revPBE run on Zn2HfPbO6 [R3] finished: calculated minimum direct energy gap = 1.618 eV
MACE-MPA-0 (machine-learned potential) run on CrNbO4 [Cmmm], +2.25% uniaxial strain along [010], other dimensions held finished: E(ε) − E(0) = 5.988 meV atom⁻¹, applied uniaxial stress (σ > 0 for tension) = 7.217 GPa
DFT-PBEsol run on ordered Mg₀.₂₅Cd₀.₂₅Zn₀.₅O [Pm] finished: a-axis length = 5.356 Å, cell length b = 3.315 Å, length of lattice vector c = 5.798 Å, mass density = 5.346 g/cm^3, mean nearest-neighbour distance = 1.992 Å, β angle of the conventional unit cell = 90.64 degrees
DFT (LDA) run on V₃PdCu₃Mg [P4mm] (remark: doubtful: the average over energy may be far from the value at the Fermi level itself, and can even change the other way) finished: DOS near EF (about ±0.2 eV) = 0.613 states/eV per atom
DFT-PBEsol run on AuAgZn₆ [R-3m] finished: DOS near EF (about ±0.2 eV) = 0.173 states/eV per atom
DFT-r2SCAN run on HgZn₆O₇ [C2/m] (remark: doubtful: the gap is so narrow that the bands may be crossed or inverted) finished: calculated band gap = 0.12 eV
DFT-PBEsol run on CdZnSiO₄ [Imma] finished: calculated minimum direct energy gap = 1.067 eV
DFT-PBEsol run on SnZn₄S₃Se₂ [R3m] finished: mass density = 4.649 g/cm^3, mean nearest-neighbour distance = 2.397 Å, a-axis length = 3.898 Å, length of lattice vector c = 51.66 Å, avg. NN distance at the Sn site (4 neighbors) = 2.804 Å
PET-OMat-S (machine-learned potential) run on In₂GaTe₂Se [Immm], at p = 3 GPa finished: cell volume per atom = 26.2 Å³/atom
DFT-PBEsol run on ordered Ge₀.₂₅Si₀.₇₅O₂ [P-4], +2.4% biaxial strain parallel to (001) finished: calculated minimum direct energy gap = 5.091 eV
DFT-PBE run on InGaO₃ [R3c], +1.5% biaxial strain parallel to (11-20) finished: cell volume per atom = 11.7 Å³/atom; vs experiment: unstrained InGaO3 (P63/mmc): volume = 11.42 Å³/atom (diffraction)
DFT-PBEsol run on LaAlO₃ [Cmcm] finished: cell volume per atom = 14.5 Å³/atom; vs experiment: LaAlO3 (Pm-3m): volume = 11.08 Å³/atom (diffraction)
GW (G0W0 from PBE) run on LaTaO4 [P-4m2] finished: calculated minimum direct energy gap = 3.635 eV
GFN1-xTB (tight binding) run on Sn₅Ge₆Si₃ [R3m] finished: incompressibility = 63 GPa
GFN1-xTB (tight binding) run on WMo₂ReSe₈ [Pmm2], +1% biaxial strain parallel to (010) (remark: doubtful: it relaxed to a cell whose proportions differ from the given one's by over 8%) finished: DOS near EF (about ±0.4 eV) = 0.246 states/eV per atom, E(ε) − E(0) = 1.451 meV atom⁻¹, direction-averaged in-plane stress σip (positive for tension) = 1.373 GPa
PBE+D3(BJ) run on WHfSSe₃ [P3m1] finished: cell volume per atom = 21.2 Å³/atom
PET-OMat-S+D3(BJ) (machine-learned potential) run on In₅Sb₄Bi [R3m] finished: cell volume per atom = 35.8 Å³/atom
DFT-r2SCAN run on Zr₂Mo₅CrN₈ [P2/m], at p = 6 GPa finished: cell volume per atom = 10.1 Å³/atom
PET-OMat-S (machine-learned potential) run on TiNbS4 [I41/a] finished: lowest Γ-point phonon frequency excluding acoustic modes (imaginary reported as negative) = -41.09 cm-1
MACE-MPA-0 (machine-learned potential) run on FePtPdNi [Pmmm], +3% biaxial strain parallel to (001) finished: cell volume per atom = 14.1 Å³/atom
DFT-PBEsol run on 4H-SiC, -2.4% (0001) biaxial strain, out-of-plane dimension fixed finished: mean nearest-neighbour distance = 1.851 Å, shortest bond length from Si to its first coordination sphere = 1.850 Å, d_max from Si to its first coordination shell = 1.880 Å
DFT-PBE run on Sn₃Se₅S, 2D sheet finished: a-axis length = 6.640 Å, mean nearest-neighbour distance = 2.682 Å, thickness between the outermost atoms = 3.204 Å
DFT-PBE run on TiAl2 [Cmmm], +2% uniaxial strain along [010] finished: lowest Γ-point phonon frequency excluding acoustic modes (imaginary reported as negative) = 206.1 cm-1
DFT-PBEsol run on Ti4In2CN [P-3m1] finished: a-axis length = 3.094 Å, length of lattice vector c = 13.88 Å, mass density = 6.454 g/cm^3, mean nearest-neighbour distance = 2.311 Å
DFT-HSE06 run on ordered AlP₀.₅Sb₀.₅ [P3m1] finished: calculated band gap = 0.86 eV
DFT-PBEsol run on HfTi₂VO₈ [Imm2] finished: DOS near EF (about ±0.4 eV) = 0.299 states/eV per atom, spin polarization around the Fermi energy = 89.74 %, max. atomic spin moment ms = 0.888 Bohr magnetons
PET-OMat-S (machine-learned potential) run on PbZnSSe [Pmm2] finished: formation energy per atom = -0.45 eV/atom
PET-OMat-S (machine-learned potential) run on TaMoN₂ [P-6m2] finished: elastic constant C44 = 160.9 GPa, ν (Hill average) = 0.279, aggregate compressional wave velocity VP = 7.062 km/s, vt (polycrystal) = 3.911 km/s, Debye temperature from elastic wave velocities = 591.3 K
GFN1-xTB (tight binding) run on GeSi5N8 [I-4], +1.5% uniaxial strain along [110] finished: electron band mass = 0.93 m0
vdW-DF-C09 run on PbTiO₃ [P4mm], +3.6% (001) biaxial strain, out-of-plane dimension fixed (remark: without LO-TO splitting) finished: top zone-centre optical mode = 585 cm-1; vs experiment: unstrained PbTiO3 (tetragonal, P4mm): highest zone-centre phonon = 794 cm⁻¹ (single crystal, A1(LO3) mode, Raman)
DFT-PBE run on MgCo2O3 [Cmc21] finished: cell volume per atom = 11.6 Å³/atom
DFT-PBEsol run on PdCu₃ [Pm-3m], lattice fixed to that of PdAu₃ finished: DOS near EF (about ±0.2 eV) = 0.418 states/eV per atom, mean magnitude of the group velocity on the Fermi surface = 6.646 10⁵ m/s